| formula | symmetry | system | theory | remark | result | experimental value |
|---|---|---|---|---|---|---|
| Sc4InGaN2 (11-20) | P-6m2, No. 187 | film 8.0 angstroms in thickness | r2SCAN+SOC | - | density of states within about 0.2 eV of the Fermi level 0.594 states/eV per atom | - |
| ZrPd2O6 | P-31m | - | GGA-PBEsol | - | bulk modulus 214 GPa | - |
| BaGe3Te2Se2 | Pm, No. 6 | - | HSE | doubtful: it includes the strain energy of another functional's geometry | energy of mixing from BaGe3Se4 and BaGe3Te4 in the Pm structure -12.69 meV/atom | - |
| 2H-TaSe2 | P6_3/mmc, No. 194 | C(Se), site fraction 1/16 | LDA | doubtful: the cells may differ in a second way, such as a distortion that only some of them made, so their differences needn't come from the stated change | density of states within about 0.4 eV of the Fermi level 0.496 states/eV per atom | - |
| Ca2IrRhZn4 | Amm2, No. 38 | - | LDA | - | formation energy -0.35 eV per atom | - |
| PbCd2SeTe2 | Cm, No. 8 | - | HSE | - | calculated band gap 1.91 eV | - |
| CuInSn (100) | P4/nmm, No. 129 | film 4.5 angstroms in thickness | LDA | - | calculated band gap 0.00 eV | - |
| FeSn2 | Fmmm, No. 69 | Pb(Fe), site fraction 1/12 | SOGGA | - | density of states within about 0.4 eV of the Fermi level 0.670 states/eV per atom; spin polarisation near the Fermi level -3.34 %; net spin moment of the cell 1.805 μB; largest spin moment on one atom 2.167 μB | - |
| Ti3Mo3Ge2Si (10-10) | P-62m, No. 189 | film 12.0 angstroms in thickness | LDA | - | work function 4.44 eV | - |
| WMo2SnS8 | P-6m2 | neutral S vacancy (site 1 of 4), 48-atom cell | HISS+SOC | - | calculated widest gap near the Fermi level 0.631 eV; calculated gap between filled and empty levels 0.631 eV | - |
| PtV2S6 | - | sheet | HSE | doubtful | work function 5.60 eV | - |
| Ti6Cr2C3N5 | P1, No. 1 | F(N) (site 4 of 5), site fraction 1/10 | HSE | - | density of states within about 0.4 eV of the Fermi level 0.203 states/eV per atom; spin polarisation near the Fermi level -24.00 %; net spin moment of the cell 9.109 μB; largest spin moment on one atom 2.425 μB | - |
| RhCuZn6 | Pmm2, No. 25 | V(Cu) (q = 0), 32 atoms per supercell | r²SCAN | - | density of states within about 0.4 eV of the Fermi level 0.298 states/eV per atom | - |
| W3Mo2S5Se5 | Cm, No. 8 | - | HSE06+D3(BJ) | - | calculated band gap 1.45 eV | - |
| chalcopyrite CuAlTe2 | - | Nb(Cu), site fraction 1/8 | AM05 | - | net spin moment of the cell 3.993 μB; largest spin moment on one atom 2.276 μB | - |
| In6AlSb7 | Cm, No. 8 | Pb(In) (site 4 of 6), site fraction 1/18 | HSEsol | - | calculated gap between filled and empty levels 0.000 eV | - |
| Sr4CaS5 | I4/mmm | - | r2SCAN+rVV10 | - | volume 26.4 Å³ per atom | - |
| gamma-CsPbI3 | Pnma, No. 62 | - | SevenNet-0 (machine-learned potential) | - | volume 49.5 Å³ per atom | volume = 44.51 Å³/atom (295 K, diffraction) |
| ZrCuAl2 | C2/m | - | GGA-PBEsol | - | density of states within about 0.4 eV of the Fermi level 0.326 states/eV per atom | - |
| Ge2C | I-4m2, No. 119 | N(C), 10% N substitution | HSE | doubtful: the average over energy may be far from the value at the Fermi level itself, and can even change the other way | density of states within about 0.4 eV of the Fermi level 0.092 states/eV per atom | - |
| RuRh2Co (11-20) | R-3m, No. 166 | film 4.0 angstroms in thickness | r²SCAN | doubtful | net magnetic moment 0.69 μB per atom | - |
| Mg3Y3Zn2Al | - | (10-10) film, slab thickness of about 13 Å, indexed in the ordered cell, Y atoms nearest the surface replaced with Dy | GGA-PBEsol | doubtful: the cells may differ in a second way, such as a distortion that only some of them made, so their differences needn't come from the stated change | work function 3.03 eV | - |
| InGa4P4As (010) | Cm, No. 8 | film 5.9 angstroms in thickness | GGA-PBEsol | - | surface energy 0.83 J/m² | - |
| Pb2SeTe | I41/amd | (100) surface, 9.4 Å film | HISS | - | electron affinity 3.65 eV | - |